Calculated properties

With r2SCAN, we obtain for a (11$\bar{2}$1)-oriented surface of ScNi$_{5}$ in P6/mmm, No. 191 a workfunction of 4.44 eV.

Calculations on FeCoB$_{2}$ in Pmn2$_{1}$, No. 31 with r2SCAN yield a mean atomic volume of 7.8 A^3/atom.

With r2SCAN, we obtain for rhombohedral NaN$_{3}$ a mean atomic volume of 14.3 A^3/atom.

With r2SCAN+U+rVV10, we obtain for SrTe$_{2}$ in Pa$\bar{3}$, No. 205 a bulk modulus K of 29 GPa.

Calculations on Cr9CoB6 in I4/m with r2SCAN yield a shear modulus of 192 GPa and an elastic modulus (E) of 439 GPa.

With r2SCAN+DMFT at 600 K with J = 0.38 eV and a fixed double counting, we obtain for Mn$_{2}$Co$_{3}$Al in Cmmm, No. 65 (j: 0.38, double counting: fixed, bands: r2scan, kelvin: 600) a magnetic-ion contribution to the states at the poorer edge of the DMFT gap (0 if there is no gap or a wide band sets it) of 0.00 %.

Calculations on a (130)-oriented surface of Sn$_{3}$Se$_{4}$ in Cmmm, No. 65 with r2SCAN+rVV10 yield a surface energy of 0.33 J/m2.

With HSE06+D3, we obtain for As$_{4}$Se$_{4}$ in P2$_{1}$/c, No. 14 a ΔH$_{f}$ of -0.08 eV per atom. Experiment gives it a formation enthalpy of -154 kJ/mol (monoclinic, 298.15 K).

With r2SCAN, we obtain for PbSiF$_{6}$ in R$\bar{3}$m, No. 166 a total magnetic moment per atom of 0.00 μB/atom.

With r2SCAN+U, we obtain for Ca$_{2}$Mn$_{3}$O$_{8}$ in C2/m, No. 12 a computed band gap E$_{g}$ of 2.04 eV.

Calculations on AlSiS in R$\bar{3}$m, No. 166 with r2SCAN+rVV10 yield a mean atomic volume of 21.4 A^3/atom.

Calculations on orthorhombic YNiO$_{3}$ with r2SCAN yield a largest site-resolved magnetic moment of 0.94 μ_B, a magnetization of 0.22 T, an unsigned degree of spin polarisation at E$_{F}$ of 100 % and an energy of the lowest non-ferromagnetic order relative to the ferromagnetic state of 43 meV per magnetic atom. When YNiO3 (monoclinic distorted perovskite, insulating state, P21/c) is measured, the ordered moment is 1.4 μB (powder, for Ni).

Calculations on a (11$\bar{2}$3)-oriented surface of Mg$_{2}$RhCu$_{3}$ in R$\bar{3}$m, No. 166 with r2SCAN yield a workfunction of 4.11 eV.

With r2SCAN, we obtain for the (110) surface of FeIr3 in Pm-3m a surface energy of 2.66 J/m2.

With r2SCAN, we obtain for Ta$_{4}$GaC$_{3}$ in P6$_{3}$/mmc, No. 194 a bulk modulus K of 254 GPa.

Calculations on Y3GaO6 in Cmc21 with r2SCAN yield a bulk modulus K of 150 GPa.

Calculations on Fe$_{5}$SiO$_{8}$ in R3m, No. 160 with r2SCAN+U yield a mean atomic volume of 10.4 A^3/atom.

With the RPA on a reaction (on r2SCAN's orbitals, with some energies from r2SCAN), we obtain for cubic TiS$_{2}$ (remark: from its rivals) a RPA average voltage vs. Li down to 0.05 V of 1.27 V.

Calculations on a (001)-oriented surface of MnPd$_{2}$ in Pnma, No. 62 with r2SCAN yield a workfunction of 4.21 eV.

Calculations on Sc$_{2}$Au in Pnma, No. 62 with r2SCAN yield a total magnetic moment per atom of 0.00 μB/atom.

Calculations on Sc$_{7}$Rh$_{2}$Se$_{2}$ in Imm2, No. 44 with r2SCAN+rVV10 yield a total magnetic moment per atom of 0.00 μB/atom.

With r2SCAN, we obtain for monoclinic Sn2Pd2Ce in P21/m, No. 11 (remark: the magnetic order is undecided) a largest site-resolved magnetic moment of 1.03 μ_B, a magnetization of 0.11 T, an unsigned degree of spin polarisation at E$_{F}$ of 11 % and an energy of the lowest non-ferromagnetic order relative to the ferromagnetic state of 1 meV per magnetic atom.

Calculations on Fe$_{3}$Ni$_{8}$ in C2/m, No. 12 with r2SCAN yield a largest site-resolved magnetic moment of 3.12 μ_B, a magnetization of 1.41 T, an unsigned degree of spin polarisation at E$_{F}$ of 66 % and an energy of the lowest non-ferromagnetic order relative to the ferromagnetic state of 39 meV per magnetic atom.

Calculations on Li2AgF6 in P42/mnm with HSE06 yield a computed band gap E$_{g}$ of 2.35 eV.

Calculations on CuNb2S4 in P3m1 with r2SCAN+rVV10 yield a largest site-resolved magnetic moment of 0.08 μ_B, a magnetization of 0.01 T and an unsigned degree of spin polarisation at E$_{F}$ of 14 %.

Calculations on tetragonal TaCuAg2Te4 in P-42m, No. 111 with r2SCAN+rVV10 yield a bulk modulus K of 27 GPa.

Calculations on ordered Cs$_{0.5}$Li$_{0.5}$Cl in C2/c, No. 15 with HSE06 yield a computed direct band gap of 6.53 eV and a computed electronic band gap E$_{g}$ with SOC included of 6.51 eV.

Calculations on Ag3PO4 in P-43n with r2SCAN yield an optical dielectric constant of 4.10, a min ω$_{opt}$(Γ) of -30 1/cm and a frequency of the highest optical mode at the Γ point (LO–TO splitting included) of 1008 1/cm.

With r2SCAN+rVV10, we obtain for V$_{5}$Se$_{8}$ in C2/m, No. 12 a ΔH$_{f}$ of -0.99 eV per atom.

With PBEsol+DMFT at 600 K with a fixed double counting, paramagnetic, we obtain for TaNi$_{2}$Te$_{3}$ in P2$_{1}$/m, No. 11 a DMFT gap in the paramagnetic phase of 0.0 eV, a m*/m$_{DFT}$ from DMFT of 1.30, a Sommerfeld constant per formula unit calculated within DMFT of 6.7 mJ/(mol K²), a largest equal-time local moment ⟨m_z²⟩^(1/2) from dynamical mean-field theory (DMFT) of 0.99 μ_B and a largest screened local moment along one axis from paramagnetic DMFT of 0.10 μ_B.

Calculations on Sc$_{4}$Zr$_{3}$O$_{12}$ in P$\bar{1}$, No. 2 with r2SCAN yield a ΔH$_{f}$ of -3.78 eV per atom.

With r2SCAN, we obtain for CeNd$_{2}$Os$_{2}$ in Immm, No. 71 (remark: 4f moments left out) a total magnetic moment per atom of 0.00 μB/atom.